- WPd2Pt (Fmmm): SOGGA near-Fermi-level density of states (DOS, window half-width ≈ 0.4 eV) 0.581 states/eV per atom, ΔH_mix relative to WPd₃ (I4/mmm) and WPt₃ (I4/mmm) -15.90 meV atom⁻¹
- zircon-type ScVO4 (I41/amd): hybrid DFT (HSE06) calculated lowest direct band-gap energy E_dir 4.252 eV; vs experimental value: optical gap = 3.49 eV (77 K, lowest band of the luminescence excitation spectrum)
- CaLa2ZrO6 (R-3), (11-20) surface, 6.0 Å film: HISS+SOC calculated VBM–CBM gap 5.2 eV
- CaPt₃Sc₂ (P4/mmm): HISS near-Fermi-level density of states (DOS, window half-width ≈ 0.2 eV) 0.445 states/eV per atom
- TaNb3VN5 (Amm2), neutral Ta vacancy, 50-atom cell: DFT (r2SCAN) near-Fermi-level density of states (DOS, window half-width ≈ 0.4 eV) 0.190 states/eV per atom, spin polarization P close to the Fermi level 5.48 %, total spin moment per cell 0.984 Bohr magnetons, largest on-site spin moment 0.535 Bohr magnetons
- HfSbSc (P4/nmm), W_Sc, 1-in-8 replacement: vdW-DF2 ΔE_sub 2.6 eV
- (110)-oriented BaS₃V surface (Cmc2₁), 5.7 Å thick layer: hybrid DFT (HSE06) (remark: doubtful) calculated VBM–CBM gap 0.7 eV
- CaF₆InV (P312), Xeᵢ⁰, 27 atoms per supercell: DFT (r2SCAN) total spin moment per cell 6 Bohr magnetons, largest on-site spin moment 1.909 Bohr magnetons
- orthorhombic IrSi: vdW-DF3-opt1 near-Fermi-level density of states (DOS, window half-width ≈ 0.2 eV) 0.442 states/eV per atom
- PtSe₂Te₂Zr (P-3m1), V_Te⁰, 24-site supercell, all Δμ = 0 relative to the elemental phases: rVV10 E_form 1.4 eV
- (010)-oriented Ag₂CdGeSeTe₃ surface (Cm), 13.3 Å thick layer: DFT-PBEsol CBM depth below vacuum 4.6 eV
- O₄V₂Zn (P3m1), Oᵢ⁰, 42-site supercell, all Δμ = 0 relative to the elemental phases: DFT (r2SCAN) E_form -0.1 eV